MoSi2-type Au2Al, -3% uniaxial strain along [001] by PBEsol -> average Poisson strain 1.579 %
ordered Zr0.25Ti0.75Si (space group P21/m, monoclinic), +2.25% uniaxial strain along [010], other dimensions held by PBEsol (remark: doubtful: the average over energy may be far from the value at the Fermi level itself, and can even change the other way) -> density of states N(E) averaged over approximately EF ± 0.4 eV 0.396 states/eV per atom
ordered Si0.25Ge0.75O2 (space group Immm, orthorhombic), at 3 GPa by LDA -> computed band gap 2.1 eV
WRuO4 (space group Cmmm, orthorhombic), +2% biaxial strain in the (010) plane by PET-MAD-S 1.6 (machine-learned potential) -> cell volume per atom 11 A^3/atom
YSiGeNbS8 (space group I-4m2, tetragonal), -3% biaxial strain in the (001) plane by HSE06@PBE -> computed smallest valence-to-conduction band gap at the same k-point 1.987 eV
Ga4TeSeS2 (space group P3m1), -2% biaxial strain in the (0001) plane by PBE+D3(BJ) -> perpendicular strain ε⊥ along the (0001) normal 1.131 %
MgSiPAs (space group R3m, rhombohedral), -3% biaxial strain in the (0001) plane by PBE+D3(BJ) -> density of states N(E) averaged over approximately EF ± 0.2 eV 0.388 states/eV per atom, mean Fermi velocity ⟨vF⟩ 4.148 10⁵ m/s, elastic strain energy 13.78 meV/atom, half-trace of the in-plane stress tensor (compression negative) -3.392 GPa
ordered HgTe0.5S0.5 (space group Cm, monoclinic) by PET-OMat-S (machine-learned potential) -> cell volume per atom 32 A^3/atom
ordered Mg2Cd0.5Zn0.5As2 (space group Pm, monoclinic), -0.5% biaxial strain in the (100) plane by PBEsol -> cell volume per atom 20 A^3/atom
In3Se2S, sheet by r²SCAN+D3(BJ) (remark: doubtful) -> orientationally averaged effective hole mass (harmonic average) 3.622 m_e
TiMo3S6Se2, sheet, +3% biaxial strain in its plane by PBE -> average nearest-neighbor distance ⟨dNN⟩ 2.453 angstrom, geometric thickness (center to center of the outermost atoms) 3.183 angstrom, shortest Mo–neighbor distance in the first coordination shell 2.424 angstrom, d_max from Mo to its first coordination shell 2.570 angstrom
Pb2SiN2Cl2 (space group C2/m), at 6 GPa by optB86b-vdW -> computed smallest valence-to-conduction band gap at the same k-point 2.504 eV
CdHg2Te3 (space group Imm2, orthorhombic), +2.4% biaxial strain in the (001) plane by MACE-MPA-0 (machine-learned potential) -> elastic strain energy 4.764 meV/atom, half-trace of the in-plane stress tensor (compression negative) 0.867 GPa
ZrN (space group P63/mmc, hexagonal), +1% uniaxial strain along [0001] by LDA (remark: without LO-TO splitting) -> highest Γ-point phonon frequency 460 cm^-1
GeO2 (space group C2/c, monoclinic) by PET-OMAD-S (machine-learned potential) -> cell volume per atom 16 A^3/atom; vs measured: GeO2 (P42/mnm): volume = 9.23 Å³/atom (diffraction)
orthorhombic YAlO3, +1% uniaxial strain along [001] by PBEsol -> orientationally averaged effective hole mass (harmonic average) 0.984 m_e, elastic strain energy 0.845 meV/atom, uniaxial stress (tension positive) 2.886 GPa
HgBiO2 (space group C2/m) by PBE+D3(BJ) -> total-energy difference E − E_P63/mmc -163.6 meV/atom
HfTaSe2Te2, 2D sheet by r2SCAN -> density of states N(E) averaged over approximately EF ± 0.2 eV 0.439 states/eV per atom
CuGaSTe (space group Amm2, orthorhombic) by PBEsol -> ρ_calc 5.375 g/cm³, average nearest-neighbor distance ⟨dNN⟩ 2.373 angstrom, a-axis lattice constant 8.070 angstrom, b 8.040 angstrom, lattice constant c 11.16 angstrom
NiSe (space group P42/mmc), -3% uniaxial strain along [001] by PBEsol -> cell volume per atom 18 A^3/atom; vs measured: unstrained NiSe (P63/mmc): volume = 15.55 Å³/atom (diffraction)
NbWS4 (space group P-6m2, hexagonal), +2% uniaxial strain along [11-20] by PBE+D3(BJ) -> a-axis lattice constant 3.226 angstrom, lattice constant c 11.97 angstrom, ρ_calc 6.151 g/cm³, average nearest-neighbor distance ⟨dNN⟩ 2.430 angstrom, shortest Nb–neighbor distance in the first coordination shell 2.446 angstrom, d_max from Nb to its first coordination shell 2.458 angstrom
Ge3Sn2Te5 (space group C2/m) by PBEsol -> enthalpy of formation -0.2 eV per atom
SrMgF4 (space group R-3m) by GW (G₀W₀@PBEsol) -> computed band gap 9.4 eV
Co4Cu (space group Cm), -3% uniaxial strain along [100], other dimensions held by PBEsol (remark: doubtful) -> elastic strain energy 11.39 meV/atom